* SnGeS4 (I41/a): HSE06@PBE calculated energy gap 2.05 eV
* tin(II) oxide (Pmn21), O_i⁰, 32-atom supercell at +2.4% (010) epitaxial strain: rVV10 calculated widest band gap in the vicinity of the Fermi level 1.250 eV, calculated HOMO-LUMO energy gap ΔE_HL 1.250 eV [measured: undoped SnO (P4/nmm): band gap 0.7 eV (indirect, optical absorption)]
* distrontium copper trioxide (Immm): PET-MAD-S 1.6 (machine-learned potential) atomic volume 14.5 Å³ per atom [measured: volume 14.54 Å³/atom (diffraction)]
* HfTiC2 (P4/mmm), F substituting for C (next to 2 Hf and 4 Ti), 1 in 16: DFT (PBE) electronic DOS in a window of about ±0.4 eV centered on the Fermi energy 0.225 states/eV per atom
* Ge2 N4 Si1(010) slab (P21/m), t_film = 7.6 Å: DFT (PBEsol) E_vac − E_VBM 5.92 eV
* S3 Se1 Sn1 Ta1 (Pm), 2D slab, 1L: r²SCAN+D3(BJ) (remark: doubtful) vacuum work function 5.37 eV
* Nb2AlC MAX phase (P63/mmc): PET-OMAD-S (machine-learned potential) atomic volume 14.3 Å³ per atom
* theta-aluminum(III) oxide(100) slab, t_film = 11.5 Å: rigid-ion Morse (force field) surface energy 1.72 J/m2 [measured: Al2O3 (phase not stated): mean surface energy 0.905 J/m² (polycrystal)]
* B2 TiZn (Pm-3m), (110) surface, 4.4 Å film: WC calculated energy gap 0.00 eV
* Pb4 S3 Se1 (R-3m), Te_Se, sublattice concentration 1/4: HSE06 hybrid DFT calculated widest band gap in the vicinity of the Fermi level 0.694 eV, calculated HOMO-LUMO energy gap ΔE_HL 0.694 eV
* cadmium metastannate(100) slab (C2/m), t_film = 5.8 Å: optB88-vdW electron affinity χ 6.09 eV
* BiSbTe3 (P2/m), sheet, 1 layer: vdW-DF-cx calculated smallest direct gap 1.030 eV
* Al5 In1 N6 (C2/m): PBE0 calculated energy gap 5.47 eV
* α-tungsten silicide(100) slab, t_film = 9.7 Å: PET-OMat-S (machine-learned potential) surface energy 2.56 J/m2
* B2 ScAg(110) slab (Pm-3m), t_film = 14.6 Å: DFT (PBEsol) electronic DOS in a window of about ±0.2 eV centered on the Fermi energy 1.044 states/eV per atom
* AlB2-type niobium diboride (P6/mmm), Zr_Nb, sublattice concentration 1/8: r²SCAN+D3(BJ)-ATM electronic DOS in a window of about ±0.4 eV centered on the Fermi energy 0.308 states/eV per atom
* TaMoC2 (Imm2): PET-OMAD-S (machine-learned potential) lowest zone-center optical phonon frequency (negative if imaginary) 199.3 cm^-1
* Ni2 Se2 Tl1(101) slab (I4/mmm), t_film = 7.3 Å: MACE-MPA-0 (machine-learned potential) surface energy 0.20 J/m2
* N2 Ti1 Zr1 (R-3m), V_Ti⁰, calculated in a cell of 32 atoms: DFT (PBE) electronic DOS in a window of about ±0.4 eV centered on the Fermi energy 0.343 states/eV per atom
* AlNbO4 (Cmmm), Ti substituting for Nb, under +2% of biaxial strain in the (001) plane ({001} on the underlying tetragonal axes), 1 in 4: DFT-LDA calculated widest band gap in the vicinity of the Fermi level 1.338 eV, calculated HOMO-LUMO energy gap ΔE_HL 0.000 eV
* Cd1 Hg1 Mg2 Te4 (Pm), V_Mg⁰ (site 1 of 2), calculated in a cell of 32 atoms: HSEsol (remark: doubtful: the k-mesh, or the interpolation on it, may be too coarse) calculated widest band gap in the vicinity of the Fermi level 1.061 eV, net μ_spin per cell 2 μB, largest local spin magnetic moment μ_spin 0.135 μB
* Hf1 N2 Zr1 (R-3m), Mo_Zr, sublattice concentration 1/7: r2SCAN meta-GGA ΔE_sub 3.11 eV
* Hf3 O12 Sr4 Zr1 (P4/m): HSE06@PBE calculated energy gap 5.83 eV
* Mg1 Sb2(100) slab (P21/m), t_film = 9.1 Å: DFT-LDA electronic DOS in a window of about ±0.2 eV centered on the Fermi energy 0.439 states/eV per atom
* TaNbN2 (Pmm2), neutral N vacancy (next to 2 Nb and 4 Ta), 32-atom cell, from the pure elements: DFT (PBE) formation energy 4.53 eV
* Mo2 Se3 Te1, 2D slab: HSE06@PBE calculated energy gap 1.76 eV
* hexagonal ferrous telluride(11-20) slab, t_film = 4.0 Å: MACE-MPA-0 (machine-learned potential) surface energy 0.24 J/m2
* Y2PF3 (Cmmm), neutral P vacancy, 24-atom cell, from the pure elements: r2SCAN meta-GGA formation energy 3.81 eV
* MnP-type PdSi (Pnma): DFT (PBE) (remark: doubtful: it includes the strain energy of another functional's geometry) ΔE_f -0.49 eV/atom [measured: formation enthalpy -54 kJ/mol]
* Li2 N4 Nb1 Ta1 (C2/m): DFT-LDA atomic volume 10.0 Å³ per atom
* β-trisilicon tetranitride, V_N⁰ (site 2 of 2), N-rich environment, 28 atoms per supercell: DFT (PBEsol) formation energy 5.84 eV
* Co1 Hg1 O4 Pd2(100) slab (C2/m), t_film = 11.8 Å: DFT (PBE) (remark: doubtful: it includes the strain energy of another functional's geometry) surface energy 1.59 J/m2